{"compound": "In₂Al₄AsSb₅", "space_group": "P3m1, no. 156", "method": "mBEEF", "volume per atom [Å³ per atom]": 30.0}
{"compound": "Sc2GeO5", "space_group": "Cmc21", "method": "MACE-MPA-0 (machine-learned potential)", "volume per atom [Å³ per atom]": 12.4, "experiment": "Sc2GeO5 (C2/c): volume = 12.69 Å³/atom (diffraction)"}
{"compound": "Mg3GeSe4", "space_group": "I-42m", "method": "DFT-PBEsol", "volume per atom [Å³ per atom]": 27.3}
{"compound": "BiSbSeTe₂", "space_group": "P2/m, no. 10", "system": "+0.75% uniaxial strain along [010]", "method": "DFT (LDA)", "volume per atom [Å³ per atom]": 30.1}
{"compound": "D03 Fe₃Ge", "system": "+1.2% uniaxial strain along [111]", "method": "MACE-MPA-0 (machine-learned potential)", "volume per atom [Å³ per atom]": 12.1, "experiment": "unstrained Fe3Ge (P63/mmc): volume = 12.21 Å³/atom (diffraction)"}
{"compound": "kesterite CZTSe", "space_group": "I4̄, no. 82", "system": "+1% biaxial strain in the (100) plane", "method": "DFT-r2SCAN", "volume per atom [Å³ per atom]": 23.3, "experiment": "unstrained Cu2ZnSnSe4 (I-42m): volume = 22.93 Å³/atom (diffraction)"}
{"compound": "MgNi₂Ga", "space_group": "P6₃/mmc, no. 194", "method": "DFT-PBEsol", "volume per atom [Å³ per atom]": 13.7}
{"compound": "CoGa₂", "space_group": "P4/mmm, no. 123", "system": "-1% biaxial strain in the (110) plane", "method": "rev-vdW-DF2", "volume per atom [Å³ per atom]": 14.7}
{"compound": "CoGa₂Se₄", "space_group": "I4̄2m, no. 121", "system": "+0.75% biaxial strain in the (001) plane", "method": "DFT-PBEsol", "volume per atom [Å³ per atom]": 23.0}
{"compound": "Zr₄TiNbN₆", "space_group": "P3m1, no. 156", "method": "DFT-PBEsol", "volume per atom [Å³ per atom]": 11.2}
{"compound": "Sc2InAl3N6", "space_group": "P-3m1", "system": "+1.6% biaxial strain in the (0001) plane", "method": "DFT-HSE06", "volume per atom [Å³ per atom]": 10.2}
{"compound": "ScAuO₂", "space_group": "R3̄m, no. 166", "system": "+3% biaxial strain in the (0001) plane", "method": "MACE-MPA-0+D3(BJ) (machine-learned potential)", "volume per atom [Å³ per atom]": 14.4}
{"compound": "Cs2MgI4", "space_group": "I4/mmm", "method": "DFT-PBEsol", "volume per atom [Å³ per atom]": 44.7}
{"compound": "TiS2", "space_group": "P42/mnm", "system": "at 2 GPa", "method": "PET-MAD-S 1.6 (machine-learned potential)", "volume per atom [Å³ per atom]": 19.0, "experiment": "TiS2 (C2/m) at ambient pressure: volume = 39.12 Å³/atom (diffraction)"}
{"compound": "GaMoO₄F", "space_group": "P4/nmm, no. 129", "system": "at 8 GPa", "method": "HSE12s", "volume per atom [Å³ per atom]": 12.1}
{"compound": "VTa₅Pt₂", "space_group": "P4̄m2, no. 115", "method": "MACE-MPA-0 (machine-learned potential)", "volume per atom [Å³ per atom]": 16.8}